Calculated properties

Formula; Space group; Case; measured; Functional; Result
Ru-Cu-Nb compound RuCuNb2; P4/mmm; -; -; WC; "electronic density of states near the Fermi level (within about 0.2 eV) 0.795 states/eV per atom; average Fermi velocity 3.317 10⁵ m/s"
Pd-In compound Pd2In3; P-3m1; -; -; r2SCAN; "electronic density of states near the Fermi level (within about 0.2 eV) 0.268 states/eV per atom; Drude plasma energy ħω_p averaged over directions 5.790 eV; free-carrier plasma energy in the ab plane 6.200 eV; c-axis unscreened plasma energy 4.870 eV; orientationally averaged ρλ figure of merit 14.88 10⁻¹⁶ Ω m²; ab-plane ρ × λ 13.29 10⁻¹⁶ Ω m²"
HfVMoC2; R3m; -; -; LDA; electronic density of states near the Fermi level (within about 0.2 eV) 0.319 states/eV per atom
β-brass (CuZn); Pm-3m; +1% biaxial strain in the (111) plane; -; PBE; "electronic density of states near the Fermi level (within about 0.2 eV) 0.255 states/eV per atom; average Fermi velocity 13.31 10⁵ m/s; Drude plasma energy ħω_p averaged over directions 9.542 eV; free-carrier plasma energy in the ab plane 9.527 eV; c-axis unscreened plasma energy 9.573 eV; orientationally averaged ρλ figure of merit 7.331 10⁻¹⁶ Ω m²"
kotulskite (PdTe); -; +0.75% (0001) biaxial strain; -; PBEsol; "electronic density of states near the Fermi level (within about 0.2 eV) 0.496 states/eV per atom; average Fermi velocity 6.035 10⁵ m/s; Drude plasma energy ħω_p averaged over directions 6.047 eV; free-carrier plasma energy in the ab plane 5.539 eV; c-axis unscreened plasma energy 6.953 eV; orientationally averaged ρλ figure of merit 9.324 10⁻¹⁶ Ω m²"
β-Sn; I41/amd; -; -; PBEsol; "electronic density of states near the Fermi level (within about 0.2 eV) 0.471 states/eV per atom; average Fermi velocity 12.85 10⁵ m/s; relative energy (diamond lattice taken as zero) -30.49 meV atom⁻¹"
magnesium platinum antimonide MgPtSb; F-43m; using the YPtSb cell parameters; -; PBEsol; "electronic density of states near the Fermi level (within about 0.2 eV) 0.433 states/eV per atom; average Fermi velocity 7.519 10⁵ m/s"
NbAlCO; P3m1; -; -; PBEsol; "electronic density of states near the Fermi level (within about 0.2 eV) 0.207 states/eV per atom; average Fermi velocity 3.694 10⁵ m/s; Hill shear modulus 61.69 GPa; Young's modulus (Voigt–Reuss–Hill average) 163.4 GPa; elastic modulus C11 296.7 GPa; elastic modulus C12 132.0 GPa"
NbAlCN; P3m1; -; -; AM05; "electronic density of states near the Fermi level (within about 0.2 eV) 0.629 states/eV per atom; average Fermi velocity 2.326 10⁵ m/s"
L12 Al3Sc; Pm-3m; -; -; PBEsol; "electronic density of states near the Fermi level (within about 0.2 eV) 0.329 states/eV per atom; average Fermi velocity 7.151 10⁵ m/s; Drude plasma energy ħω_p averaged over directions 5.771 eV; orientationally averaged ρλ figure of merit 13.04 10⁻¹⁶ Ω m²"
Ag3Au; Fm-3m; -; -; SCAN; "electronic density of states near the Fermi level (within about 0.2 eV) 0.262 states/eV per atom; average Fermi velocity 12.99 10⁵ m/s"
tungsten aluminum nitride W2AlN; P6_3/mmc; -; -; PW91; electronic density of states near the Fermi level (within about 0.2 eV) 0.502 states/eV per atom
tungsten molybdenum nitride W2MoN3; P-6m2; -; -; r2SCAN; "electronic density of states near the Fermi level (within about 0.2 eV) 0.533 states/eV per atom; Hill shear modulus 149.8 GPa; Young's modulus (Voigt–Reuss–Hill average) 396.2 GPa; elastic modulus C11 656.2 GPa; elastic modulus C12 205.2 GPa; elastic modulus C13 247.8 GPa"
HfZrC2; P4/mmm; -; -; PBE; electronic density of states near the Fermi level (within about 0.2 eV) 0.141 states/eV per atom
Ti3AlGe; Pm-3m; -; -; PBEsol; "electronic density of states near the Fermi level (within about 0.2 eV) 0.934 states/eV per atom; Hill shear modulus 42.66 GPa; Young's modulus (Voigt–Reuss–Hill average) 111.6 GPa; elastic modulus C11 273.0 GPa; elastic modulus C12 9.23 GPa; elastic modulus C44 15.17 GPa"
rock-salt HfN; -; under an applied pressure of 4.5 GPa; HfN (Fm-3m): plasma energy 8.09 eV (film, 295 K, Drude-Lorentz fit to published optical spectra); PBEsol; "electronic density of states near the Fermi level (within about 0.2 eV) 0.298 states/eV per atom; average Fermi velocity 11.10 10⁵ m/s; Drude plasma energy ħω_p averaged over directions 9.426 eV; orientationally averaged ρλ figure of merit 6.439 10⁻¹⁶ Ω m²"
L12 Cu3Au; -; -; -; PBE+SOC; "electronic density of states near the Fermi level (within about 0.2 eV) 0.259 states/eV per atom; average Fermi velocity 8.378 10⁵ m/s"
tungsten niobium carbide WNbC2; Pmm2; -; -; PBE; "electronic density of states near the Fermi level (within about 0.2 eV) 0.610 states/eV per atom; average Fermi velocity 3.626 10⁵ m/s"
D022 Al3Ti; I4/mmm; -; -; LDA; "electronic density of states near the Fermi level (within about 0.2 eV) 0.425 states/eV per atom; average Fermi velocity 4.651 10⁵ m/s"
perovskite MgCNi3; -; (001) biaxial strain, ε_∥ = -3.6%, ε_⊥ = 0; -; revPBE; "electronic density of states near the Fermi level (within about 0.2 eV) 0.868 states/eV per atom; E(ε) − E(0) 38.81 meV atom⁻¹; mean in-plane normal stress in the tension-positive convention -17.70 GPa"
Sc-Ag-Al compound ScAg2Al; Fm-3m; -; -; LDA (VWN)+SOC; "electronic density of states near the Fermi level (within about 0.2 eV) 0.407 states/eV per atom; average Fermi velocity 5.967 10⁵ m/s"
CsCl-type TlY; Pm-3m; -; -; PBE; "electronic density of states near the Fermi level (within about 0.2 eV) 0.721 states/eV per atom; average Fermi velocity 3.917 10⁵ m/s; Hill shear modulus 17.91 GPa; Young's modulus (Voigt–Reuss–Hill average) 48.54 GPa; elastic modulus C11 66.05 GPa; elastic modulus C12 50.88 GPa"
hcp Re; -; -; -; PBE; "electronic density of states near the Fermi level (within about 0.2 eV) 0.810 states/eV per atom; average Fermi velocity 4.960 10⁵ m/s"
B1 InSe; -; -; -; PW91; "electronic density of states near the Fermi level (within about 0.2 eV) 0.484 states/eV per atom; average Fermi velocity 8.637 10⁵ m/s"